## Cu<sub>5</sub>RuAl<sub>6</sub> (space group Cmmm)
DFT (PBEsol) results
B<sub>0</sub>: 147 GPa

## WMn<sub>2</sub>AlB<sub>4</sub> (space group Pmmm), lattice parameters set to CrMn<sub>2</sub>AlB<sub>4</sub> values
DFT (PBEsol) results
B<sub>0</sub>: 348 GPa

## SrCoPdO<sub>6</sub> (space group P312)
PET-OMat-S (machine-learned potential) results
B<sub>0</sub>: 90 GPa

## Ta<sub>3</sub>W<sub>2</sub> (space group I4/mmm)
PET-MAD-S 1.6 (machine-learned potential) results
B<sub>0</sub>: 172 GPa
experiment: Ta0.6W0.4 (alloy, Im-3m): bulk modulus 237.9 GPa (298 K, ultrasonic pulse superposition)